DFT results

Au8 Rh1 [I4/mmm] was studied in r²SCAN, where its length of lattice vector a equals 8.632 Å, its unit-cell parameter c equals 4.136 Å, its D_calc equals 18.09 g/cm3, its avg. NN distance rNN equals 2.842 Å, its minimum first-shell distance around Rh equals 2.853 Å and its longest Rh–neighbour distance in the first coordination sphere equals 2.877 Å.
Within r²SCAN, C2 Ge3 Sn1 [P3m1] is found to have a length of lattice vector a of 3.611 Å, a unit-cell parameter c of 9.034 Å, a D_calc of 5.868 g/cm3 and an avg. NN distance rNN of 2.052 Å.
Within r2SCAN+D3(BJ), S2 Se4 Ta1 W2 [P3m1] (at 1 GPa) is found to have a length of lattice vector a of 3.295 Å, a unit-cell parameter c of 19.34 Å, a D_calc of 8.481 g/cm3, an avg. NN distance rNN of 2.502 Å, a minimum first-shell distance around S of 2.456 Å and a longest S–neighbour distance in the first coordination sphere of 2.459 Å.
Y4Fe2TiO10 [I4/mmm] was studied in PBE+U, where its length of lattice vector a equals 3.889 Å and its unit-cell parameter c equals 27.33 Å.
Within GGA-PBEsol, F6 Ge1 Sr1 [R-3] is found to have a length of lattice vector a of 5.513 Å, a unit-cell parameter c of 14.61 Å, a D_calc of 3.554 g/cm3 and an avg. NN distance rNN of 1.885 Å.
Within r²SCAN, Sn3SiC2 [P1] (at 5 GPa) is found to have a length of lattice vector a of 3.685 Å, a b of 5.485 Å, a unit-cell parameter c of 6.347 Å, a D_calc of 6.131 g/cm3, an avg. NN distance rNN of 1.939 Å and a first-shell ⟨d⟩ at the Sn site of 2.251 Å.
Within r²SCAN, Al1 As2 B1 [R3m] is found to have a length of lattice vector a of 3.695 Å, a unit-cell parameter c of 36.96 Å, a D_calc of 4.277 g/cm3 and an avg. NN distance rNN of 2.198 Å.
Within r²SCAN, C1 Mo1 Si2 W1 Y2 [Cm] (+2% [001] uniaxial strain) is found to have a length of lattice vector a of 11.17 Å, a b of 3.792 Å, a unit-cell parameter c of 7.274 Å, a D_calc of 7.035 g/cm3, an avg. NN distance rNN of 2.303 Å and a minimum first-shell distance around C of 1.997 Å.
Ge1 S2 [P42/nmc] was studied in HSE06+D3, where its length of lattice vector a equals 3.471 Å, its unit-cell parameter c equals 11.45 Å, its D_calc equals 3.291 g/cm3, its avg. NN distance rNN equals 2.229 Å, its minimum first-shell distance around S equals 2.229 Å and its longest S–neighbour distance in the first coordination sphere equals 2.229 Å. In experiments on it, a = 3.469, c = 10.975 Å (powder, Rietveld refinement). In experiments on Ge1 S2 (orthorhombic, Fdd2), the density is 3.01 g/cm³.
Within r²SCAN, Bi3 La4 Te1 [P2/c] (-0.5% (100) biaxial strain) is found to have a length of lattice vector a of 8.137 Å, a b of 9.319 Å, a unit-cell parameter c of 8.070 Å, a D_calc of 7.535 g/cm3, an avg. NN distance rNN of 3.290 Å and a minimum first-shell distance around Bi of 3.278 Å.
Ba6Re2N6O [R-3] (-0.8% biaxial strain in the (0001) plane) was studied in GGA-PBEsol, where its length of lattice vector a equals 7.986 Å, its unit-cell parameter c equals 17.20 Å, its D_calc equals 6.796 g/cm3, its avg. NN distance rNN equals 2.216 Å, its minimum first-shell distance around N equals 1.808 Å and its longest N–neighbour distance in the first coordination sphere equals 1.808 Å.
CaMn2P2 [I4/mmm] (-1% biaxial strain in the (001) plane) was studied in GGA-PBEsol, where its length of lattice vector a equals 3.773 Å, its unit-cell parameter c equals 10.00 Å, its D_calc equals 4.941 g/cm3, its avg. NN distance rNN equals 2.375 Å, its minimum first-shell distance around Ca equals 2.979 Å and its longest Ca–neighbour distance in the first coordination sphere equals 3.133 Å.
Within r²SCAN, MgCd2Zn2O5 [P1] (-3% biaxial strain in the (001) plane) is found to have a length of lattice vector a of 3.246 Å, a b of 4.894 Å, a unit-cell parameter c of 8.822 Å, a D_calc of 5.753 g/cm3, an avg. NN distance rNN of 2.001 Å and a minimum first-shell distance around Zn of 1.940 Å.
Within r²SCAN, Ta4 V3 [P6/mmm] is found to have a length of lattice vector a of 4.968 Å, a unit-cell parameter c of 5.293 Å, a D_calc of 12.87 g/cm3 and an avg. NN distance rNN of 2.619 Å.
Within r²SCAN, Ti2Ag5 [I4/mmm] is found to have a length of lattice vector a of 2.899 Å, a unit-cell parameter c of 28.67 Å, a D_calc of 8.755 g/cm3, an avg. NN distance rNN of 2.867 Å, a minimum first-shell distance around Ag of 2.899 Å and a longest Ag–neighbour distance in the first coordination sphere of 2.931 Å.
Ge2 O8 Si1 Sn1 [Cmmm] (-1.6% [010] uniaxial strain) was studied in r²SCAN, where its length of lattice vector a equals 6.209 Å, its b equals 6.235 Å, its unit-cell parameter c equals 5.877 Å, its D_calc equals 6.131 g/cm3, its avg. NN distance rNN equals 1.850 Å and its minimum first-shell distance around Ge equals 1.893 Å.
S3 Se1 W1 Zr1 [Pm] (+3% [001] uniaxial strain) was studied in r2SCAN+rVV10, where its length of lattice vector a equals 5.947 Å, its b equals 3.424 Å, its unit-cell parameter c equals 6.182 Å, its D_calc equals 5.940 g/cm3, its avg. NN distance rNN equals 2.482 Å and its minimum first-shell distance around W equals 2.439 Å.
Co1 Cu1 Ru1 Ti3 [I4/mmm] (+0.75% (001) biaxial strain) was studied in r²SCAN, where its length of lattice vector a equals 4.332 Å, its unit-cell parameter c equals 18.15 Å, its D_calc equals 7.160 g/cm3, its avg. NN distance rNN equals 2.629 Å, its minimum first-shell distance around Cu equals 2.654 Å and its longest Cu–neighbour distance in the first coordination sphere equals 3.063 Å.
Within r2SCAN+D3(BJ), C6H9N3S2 [P21] (+2.4% biaxial strain in the (001) plane) is found to have a length of lattice vector a of 6.257 Å, a b of 7.634 Å, a unit-cell parameter c of 10.15 Å, a D_calc of 1.284 g/cm3, an avg. NN distance rNN of 1.177 Å and a minimum first-shell distance around S of 1.676 Å.
Co8 Pt1 Rh1 [P4/m] (+3% (001) biaxial strain) was studied in r²SCAN, where its length of lattice vector a equals 5.908 Å, its unit-cell parameter c equals 3.417 Å, its D_calc equals 10.71 g/cm3, its avg. NN distance rNN equals 2.492 Å, its minimum first-shell distance around Rh equals 2.563 Å and its longest Rh–neighbour distance in the first coordination sphere equals 2.600 Å.
Within r2SCAN+D3(BJ), S5 Te3 V3 Zr1 [P3m1] is found to have a length of lattice vector a of 3.381 Å, a unit-cell parameter c of 25.71 Å, a D_calc of 5.137 g/cm3 and an avg. NN distance rNN of 2.506 Å.
Within r2SCAN+D3(BJ), S1 Se3 Ta1 W1 [P-3m1] (at 8 GPa) is found to have a length of lattice vector a of 3.261 Å, a unit-cell parameter c of 24.03 Å, a D_calc of 9.510 g/cm3, an avg. NN distance rNN of 2.490 Å, a minimum first-shell distance around W of 2.407 Å and a longest W–neighbour distance in the first coordination sphere of 2.515 Å.
Cu1 Np1 O1 P1 [P4/nmm] was studied in GGA-PBEsol, where its length of lattice vector a equals 3.711 Å, its unit-cell parameter c equals 8.063 Å, its D_calc equals 10.39 g/cm3, its avg. NN distance rNN equals 2.305 Å, its minimum first-shell distance around O equals 2.267 Å and its longest O–neighbour distance in the first coordination sphere equals 2.267 Å. In the lab, Cu1 Np1 O1 P1 (P4/nmm) shows a = 3.773, c = 8.189 Å (100 K, diffraction).
Co5Al [P-62m] was studied in GGA-PBEsol, where its length of lattice vector a equals 4.294 Å, its unit-cell parameter c equals 4.022 Å, its D_calc equals 8.318 g/cm3, its avg. NN distance rNN equals 2.460 Å, its minimum first-shell distance around Al equals 2.479 Å and its longest Al–neighbour distance in the first coordination sphere equals 2.485 Å.
Within r²SCAN, Cu7 Mg1 S5 Se3 [P3m1] (+0.5% (0001) biaxial strain) is found to have a length of lattice vector a of 3.759 Å, a unit-cell parameter c of 24.82 Å, a D_calc of 4.736 g/cm3, an avg. NN distance rNN of 2.275 Å, a minimum first-shell distance around Se of 2.353 Å and a longest Se–neighbour distance in the first coordination sphere of 2.483 Å.
C14H10N4O4 [P-1] was studied in r2SCAN+D3(BJ), where its length of lattice vector a equals 3.629 Å, its b equals 7.535 Å, its unit-cell parameter c equals 12.23 Å, its D_calc equals 1.530 g/cm3, its avg. NN distance rNN equals 1.139 Å and its minimum first-shell distance around C equals 1.080 Å. Measurements on it find a = 3.684, b = 7.582, c = 12.451 Å (single crystal, 298 K, single-crystal X-ray diffraction, on the paper's own axes).
Within GGA-PBEsol, Ba1 O6 Pb1 Ti2 [Amm2] (at 10 GPa) is found to have a length of lattice vector a of 7.753 Å, a b of 5.499 Å, a unit-cell parameter c of 5.505 Å, a D_calc of 7.588 g/cm3, an avg. NN distance rNN of 2.056 Å and a minimum first-shell distance around Ti of 1.893 Å.
Within r²SCAN, Ag1 O4 S1 [I-4] is found to have a length of lattice vector a of 5.894 Å, a unit-cell parameter c of 4.631 Å, a D_calc of 4.209 g/cm3 and an avg. NN distance rNN of 1.596 Å.
Hg6 S4 Se1 Te1 [P3m1] (-2% [11-20] uniaxial strain) was studied in r²SCAN, where its length of lattice vector a equals 4.313 Å, its unit-cell parameter c equals 21.25 Å, its D_calc equals 7.580 g/cm3, its avg. NN distance rNN equals 2.595 Å, its minimum first-shell distance around Se equals 2.658 Å and its longest Se–neighbour distance in the first coordination sphere equals 2.685 Å.
Within GGA-PBEsol, Li2PbF6 [P-31m] is found to have a length of lattice vector a of 5.031 Å, a unit-cell parameter c of 4.671 Å, a D_calc of 5.435 g/cm3 and an avg. NN distance rNN of 2.014 Å. When it is measured, a = 5.011 Å (293 K, powder X-ray diffraction).
Within GGA-PBEsol, Cu1 F6 Mo1 [R-3] is found to have a length of lattice vector a of 5.074 Å, a unit-cell parameter c of 14.05 Å, a D_calc of 4.349 g/cm3 and an avg. NN distance rNN of 1.936 Å.
Fe5 Ga1 Ge1 Mn1 [Amm2] was studied in GGA-PBEsol, where its length of lattice vector a equals 4.096 Å, its b equals 5.079 Å, its unit-cell parameter c equals 8.793 Å, its D_calc equals 8.652 g/cm3, its avg. NN distance rNN equals 2.462 Å and its minimum first-shell distance around Fe equals 2.431 Å.